r2SCAN+rVV10, against HSE06's band edges gives H_{i} in orthorhombic tetraarsenic trisulfide (space group Pnma, #62) (remark: relaxed again to a volume 9% larger than its try's) a min(ET − EV, EC − ET) for the deepest defect level of 1.28 eV, a donor ionization energy of 1.28 eV, an energy of the defect's acceptor level (E_VBM = 0) of 1.47 eV and a formation energy of H_i⁺ at the VBM of 0.50 eV.
DFT-HSE06 gives cubic CuSc5O8 (space group F-43m, #216) a magnetization M of 0.00 Bohr magnetons per atom.
r2SCAN0 gives triclinic Al8OsW11O48 (space group P1, #1) a magnetization M of 0.00 Bohr magnetons per atom.
DFT-r2SCAN gives Y10Rh3Pd27 (space group I4) (remark: the magnetic order is undecided) a maximum local magnetic moment of 0.68 Bohr magnetons, a μ_0M_s of 0.04 T, an abs(P(EF)) of 2 % and a magnetic energy difference ΔE = E_other − EFM (lowest-energy other order) of 0.0 meV per magnetic atom.
DFT-r2SCAN predicts that Sr3BiCuTi3O12 (space group R3c) has a calculated E_gap of 1.00 eV.
r2SCAN+U gives FeAl2O4 (space group I41/amd) a magnetization M of 0.00 Bohr magnetons per atom.
PBE0 predicts that monoclinic lanthanum(III) molybdate (space group C2/c, #15) has an Eg^PBE0 of 5.87 eV. In experiments on La2Mo3O12 (C2/c), the band gap is 3.6 eV (crystalline La2Mo3O12 with isolated MoO4 tetrahedra, powder, diffuse reflectance).
r2SCAN+rVV10 predicts that Ag3F2 (space group P63/mmc) has a cell volume per atom of 14.2 Å³ per atom.
DFT-r2SCAN gives monoclinic La2ScZrSnSiN (space group C2/m, #12) a cell volume per atom of 23.5 Å³ per atom.
r2SCAN+rVV10 gives orthorhombic Y3AlO6 (space group Cmc21, #36) a ΔHf of -3.79 eV/atom.
DFT-r2SCAN gives rhombohedral NaTaN2 (space group R-3m, #166) a calculated E_gap of 1.63 eV.
r2SCAN+U+rVV10 gives a rhombohedral triiron tetraoxide(001) slab (space group R-3m, #166) a γ_surf of 0.47 J/m².
DFT-r2SCAN gives a rhombohedral Er3PdCu(10-10) slab (space group R3, #146) a γ_surf of 1.16 J/m².
DFT-r2SCAN gives monoclinic GeWO4 (space group Cc, #9) a calculated E_gap of 1.23 eV.
DD-r2SCANH with spin-orbit coupling gives monoclinic Na2PbS2 (space group C2/c, #15) an excess of the smallest direct bandgap over the fundamental bandgap at the DD-r2SCANH level of 0.29 eV.
r2SCANh predicts that Ca16AuTi15O48 (space group P1) has a crystal density of 4.32 g/cm^3 and a formation energy ΔEcp relative to the most competing phases of 23 meV atom⁻¹.
r2SCAN+U gives a cubic MgMo2O4(100) slab (space group Fd-3m, #227) an ionization energy of 4.00 eV.
DFT-r2SCAN gives the (121) surface of Hf2N (space group Pnnm) a γ_surf of 2.44 J/m².
DFT-r2SCAN gives VW8O25 (space group P2) a cell volume per atom of 13.8 Å³ per atom.
DFT-r2SCAN gives Y2NiZn (space group Amm2) a ΔHf of -0.34 eV/atom.
DFT-r2SCAN predicts that orthorhombic ZnZr6N4 (space group Cmcm, #63) has a ΔHf of -1.51 eV/atom.
DFT-HSE06 predicts that BiGa(BO3)2 (space group C2) has a calculated E_gap of 5.51 eV.
DFT-r2SCAN predicts that hexagonal LaFe3Si2 (space group P6/mmm, #191) has a cell volume per atom of 15.5 Å³ per atom.
DFT-r2SCAN predicts that monoclinic Li60AgNb11O60 (space group P2/m, #10) has a magnetization M of 0.00 Bohr magnetons per atom.
r2SCAN+U gives a trilayer nickelate La-438(107) slab a H adsorption energy at an anion site of -0.68 eV.
r2SCAN+rVV10 predicts that orthorhombic AsSeF (space group Pmn21, #31) has a magnetization M of 0.00 Bohr magnetons per atom.
DFT-r2SCAN predicts that orthorhombic CsCu2VSe4 (space group Pma2, #28) has a ΔHf of -0.84 eV/atom.
DFT-r2SCAN predicts that Ba2ZnO3 (space group C2/c) has a crystal elongation from the Wulff construction of 1.21, a flatness of the equilibrium crystal shape of 1.01, a surface area fraction of the dominant form on the equilibrium crystal shape of 21 %, a ⟨γ⟩_Wulff of 0.71 J/m², an E_f of a 5 nm nanoparticle of -2.356 eV/atom and a Wulff shape sphericity Ψ of 0.92.
DFT-HSE06 predicts that cubic double perovskite strontium aluminum niobate has a ΔHf of -3.10 eV/atom.
DFT-r2SCAN gives CsLaRu4As4 (space group P4mm) a crystal density of 7.36 g/cm^3, a formation energy ΔEcp relative to the most competing phases of 238 meV atom⁻¹, a cohesive energy of the solid of 4.58 eV/atom and a total density of states (TDOS) at EF of 0.57 per eV per atom.
r2SCAN+rVV10 gives SrPdO3 (space group P63cm) a magnetization M of 0.00 Bohr magnetons per atom.
r2SCAN+rVV10 gives a trigonal Sr3TeSe2(01-12) slab (space group P-3m1, #164) an ionization energy of 4.48 eV.